Computed values

formula & space group & system & measured & method & volume [Å³ per atom] \\
\hline
Fe$_{5}$Al$_{3}$ & Im-3m & - & - & r²SCAN+rVV10 & 12.4 \\
InB2P2Sb & P3m1 & - & - & PBEsol & 17.9 \\
Zr$_{2}$PSe$_{2}$ & C2/m & - & - & rVV10 & 22.9 \\
Y$_{10}$PN & P2/m & +1% biaxial strain in the (001) plane & - & r2SCAN & 29.7 \\
LuCo$_{2}$Ge$_{2}$ & I4/mmm & +3% uniaxial strain along [001] & - & r2SCAN & 15.2 \\
Pt3SeS3Te2 & P3m1 & +1.2% biaxial strain in the (0001) plane & - & r²SCAN+D3(BJ) & 20.5 \\
Ba$_{2}$NiLi & R3m & - & - & vdW-DF3-opt2 & 34.5 \\
TiPd2 & I4/mmm & -2% uniaxial strain along [001] & - & SOGGA11 & 15.6 \\
GeCu$_{2}$O$_{4}$ & C2/c & +1.2% uniaxial strain along [100] & - & HSE06 & 10.9 \\
ZrAgCu & I4mm & - & - & PBEsol & 16.6 \\
Pb$_{7}$Sn$_{3}$ & C2/m & - & - & HSE06 & 29.9 \\
Ca$_{2}$PdAu & Fm-3m & - & - & HSE06 & 23.3 \\
CaNiCu & Imma & - & - & PET-OMat-S (machine-learned potential) & 16.3 \\
ZnSiN$_{2}$ & I-42d & +0.5% biaxial strain in the (001) plane & - & PET-OMAD-S (machine-learned potential) & 10.3 \\
2H-SiC & - & -0.5% uniaxial strain along [11-20] & unstrained SiC (P63mc): volume = 10.34 Å³/atom (diffraction) & PBEsol & 10.3 \\
ordered Mg$_{0.5}$Cd$_{0.5}$Se & P-4m2 & - & - & LDA & 26.2 \\
In$_{4}$Sb$_{3}$Se & I-42m & - & - & LDA & 33.5 \\
Sr$_{2}$Ru$_{2}$NiIrAs$_{4}$ & C222 & - & - & PET-OMat-S (machine-learned potential) & 20.0 \\
Si$_{3}$GeSn$_{2}$ & I-4m2 & +2% biaxial strain in the (001) plane & - & LDA & 24.9 \\
Au2Ag8InSb & C2/m & - & - & r²SCAN+D3(BJ) & 17.9 \\
KLiCdO$_{2}$ & P3m1 & - & - & PBEsol & 14.3 \\
rock salt PbS & - & - & volume = 25.98 Å³/atom (200 K, diffraction) & r2SCAN & 26.7 \\
Cd3S2Te & Imm2 & - & - & PET-OMAD-S (machine-learned potential) & 27.6 \\
RhPd$_{5}$ & P4/mmm & -1% biaxial strain in the (100) plane & - & PBEsol & 14.2 \\